First-principles data

We ran r2SCAN on trigonal HfZr<sub>2</sub>N<sub>3</sub> (P-3m1, No. 164) and found that its formation energy is -2.00 eV/atom.

We ran PBEsol on orthorhombic Pd<sub>3</sub>Au<sub>3</sub>Sn<sub>2</sub> (Pmm2, No. 25) and found that its formation energy is -0.29 eV/atom.

When Mg3Hg4S2Se5 (R3m) is calculated with AM05, the formation energy is -0.70 eV/atom.

When Ba3Ti2SnO9 (Cmm2) is calculated with LAK (remark: doubtful: it includes the strain energy of another functional's geometry), the formation energy is -3.15 eV/atom.

We ran LDA on tetragonal CuInSb (I4mm, No. 107) and found that its formation energy is 0.18 eV/atom.

We ran PBEsol on Cu2NiSn (Fm-3m) and found that its formation energy is 0.00 eV/atom. Measurements on Cu2NiSn (alloy, Fm-3m) find a formation enthalpy of -56.39 kJ/mol (298 K, tin solution drop calorimetry).

When hexagonal Ta<sub>2</sub>Fe<sub>3</sub>Ga (P6<sub>3</sub>/mmc, No. 194) is calculated with PW91 (remark: doubtful: it includes the strain energy of another functional's geometry), the formation energy is -0.24 eV/atom.

We ran PBE on monoclinic FePtGeSi (P2<sub>1</sub>, No. 4) (remark: doubtful) and found that its formation energy is -0.26 eV/atom.

When monoclinic H<sub>4</sub>FeNiO<sub>4</sub> (P2/m, No. 10) is calculated with rVV10, the formation energy is -0.96 eV/atom.

When AlB3N4 (Pmm2) is calculated with LDA (remark: doubtful: it includes the strain energy of another functional's geometry), the formation energy is -1.14 eV/atom.

When PVSe2Te2 (P2/m) is calculated with LDA (remark: doubtful: it includes the strain energy of another functional's geometry), the formation energy is -0.24 eV/atom.

We ran SevenNet-l3i5 (machine-learned potential) on cubic Cu<sub>4</sub>NH (P-43m, No. 215) and found that its formation energy is 0.42 eV/atom.

We ran MACE-MPA-0 (machine-learned potential) on monoclinic ordered PtGe<sub>0.4</sub>Si<sub>0.6</sub> (C2/m, No. 12) and found that its formation energy is -0.38 eV/atom.

When cubic FeSe<sub>2</sub> (Pa-3, No. 205) is calculated with PET-OMat-S (machine-learned potential) (remark: doubtful: it includes the strain energy of another functional's geometry), the formation energy is -0.33 eV/atom. Experiment gives FeSe2 (Pnnm) a formation enthalpy of -108.7 kJ/mol (powder, 298.15 K, assessed thermochemical data).

When a sheet of Sc<sub>2</sub>SeTe<sub>2</sub> is calculated with PBE, the formation energy is -1.32 eV/atom.

We ran PBE on hexagonal ZrMn<sub>6</sub>GaSn<sub>5</sub> (P-6m2, No. 187) and found that its formation energy is -0.12 eV/atom.